Simulation summary

compound & symmetry & method & remark & highest-frequency Γ mode without LO–TO splitting [1/cm] & expt. \\
\hline
rutile SnO2 & P42/mnm & r²SCAN & without LO-TO splitting & 765 & highest zone-centre phonon = 779.5 cm⁻¹ (rutile, powder, 80 K, Raman spectroscopy) \\
FeCoPt2 & No. 225 & MACE-MPA-0 (machine-learned potential) & not the ground state; without LO-TO splitting & 160 & - \\